First-principles data

PBEsol gives rock-salt RbBr (Fm3̄m) a low-frequency dielectric constant of 5. When it is measured, the static permittivity is 4.9 (infrared reflectivity oscillator fit).
PBE predicts that wurtzite GaN (on the lattice of AlN) has a low-frequency dielectric constant of 9. When unstrained GaN (2H, P63mc) is measured, the static permittivity is 8.9.
PBEsol predicts that ordered Ga₀.₇₅Al₀.₂₅P (P3m1) (+2% uniaxial strain along [0001], other dimensions held) has a low-frequency dielectric constant of 12.
PBEsol gives wurtzite ZnSe (P63mc) (+0.5% uniaxial strain along [0001]) (remark: doubtful) a low-frequency dielectric constant of 10. In experiments on unstrained ZnSe (F-43m), the static permittivity is 9.1 (clamped).
PBE predicts that AlP (F4̄3m) (on the lattice of AlAs) has a low-frequency dielectric constant of 11. Experimentally, unstrained AlP (F-43m) has a static permittivity of 9.8 (compilation).
PBE gives AlN (F4̄3m) a low-frequency dielectric constant of 9. As measured, AlN (F-43m) has a static permittivity of 8.07 (film, from the ellipsometric dielectric function).
PBE predicts that zinc-blende ScN (at 4.5 GPa) has a low-frequency dielectric constant of 13. Experiment gives ScN (Fm-3m) a static permittivity of 29.5 (film, spectroscopic ellipsometry).
LDA predicts that Al₃P₂As (Imm2) (+0.8% biaxial strain in the (001) plane) has a low-frequency dielectric constant of 11.